| crystal | space group | system | expt. | method | remark | result |
|---|---|---|---|---|---|---|
| L21 Rh₂CuSn | - | - | - | HSE06 hybrid DFT | - | formation energy -0.5 eV per atom |
| TmPO4 | I41/amd | - | Young's modulus 162 GPa (polycrystal, 98% dense), Poisson's ratio 0.303 (polycrystal, 98% dense) | revPBE+D3 | - | isotropic shear modulus 69.7 GPa; isotropic Young's modulus 181 GPa; isotropic Poisson's ratio 0.301; elastic constant C11 291 GPa; elastic constant C12 29.4 GPa; elastic constant C13 98.8 GPa |
| elpasolite cesium silver antimony chloride | - | - | - | r²SCAN0 | - | calculated band gap 3.1 eV |
| Na₂Ti₂As₂O | I4/mmm | - | - | HSEsol | - | formation energy -1.4 eV per atom |
| calcite-type magnesium carbonate | - | - | - | B3LYP | - | calculated least direct gap 7.99 eV |
| cubic cesium lead chloride | Pm-3m | on the r2SCAN+rVV10 structure | - | G0W0@r²SCAN | - | calculated least direct gap 3.79 eV |
| francisite (BiCu₃O₂(SeO₃)₂Cl) | - | - | - | RPBE | - | electronic permittivity 6.02 |
| B3 aluminum antimonide | - | - | zone-centre LO phonon 340 cm⁻¹ (zincblende) | GGA-PBEsol | - | highest phonon at Γ with LO-TO splitting 328 cm⁻¹; LO phonon at Γ 328 cm⁻¹ |
| zinc-blende HgSe | F-43m | - | shear modulus 14.8 GPa (isotropic average of measured elastic constants), Poisson's ratio 0.361 (isotropic average of measured elastic constants), C11 61 GPa (300 K), C12 51 GPa (single crystal) | vdW-DF2 | - | isotropic shear modulus 9.75 GPa; isotropic Young's modulus 26.6 GPa; isotropic Poisson's ratio 0.364; elastic constant C11 39.2 GPa; elastic constant C12 29.5 GPa; elastic constant C13 29.5 GPa |
| Ba₅In₄Te₄S₇ | Imm2 | - | volume 31.43 Å³/atom (293 K, diffraction) | r²SCAN0 | - | volume 32 Å³ per atom |
| antifluorite lithium telluride | Fm-3m | - | volume 22.93 Å³/atom (diffraction) | HSE06 hybrid DFT | - | volume 23 Å³ per atom |
| inverse spinel copper ferrite | Imma | - | CuFe2O4 (phase not stated): saturation moment per atom 0.186 μB (0 K, annealed at 360 °C) | HSE06+D3 | D3 may have made this false | net magnetic moment 0.1 μB per atom |
| chromium | Im-3m | - | longitudinal speed of sound 6.65 km/s (isotropic), transverse speed of sound 3980 m/s, or 3.98 km/s (A2 (bcc), 323 K), Debye temperature 610 K | r²SCAN+D4 | - | longitudinal speed of sound 6.43 km/s; transverse speed of sound 4.31 km/s; Debye temperature 598 K |
| orthorhombic gadolinium aluminate | - | - | shear modulus 120 GPa (perovskite, isotropic aggregate value) | AM05 | - | isotropic shear modulus 114 GPa; isotropic Young's modulus 287 GPa; isotropic Poisson's ratio 0.254; elastic constant C11 288 GPa; elastic constant C12 122 GPa; elastic constant C13 122 GPa |
| CsSCN | Pnma | - | volume 26.31 Å³/atom (diffraction) | PBEsol, at 300 K with vibrations, on the crystal relaxed again in that | - | volume 27 Å³ per atom |
| cubic Sc2O3 | Ia-3 | - | - | BLYP | - | elastic constant C33 259 GPa; elastic constant C44 82.5 GPa; elastic constant C66 82.5 GPa |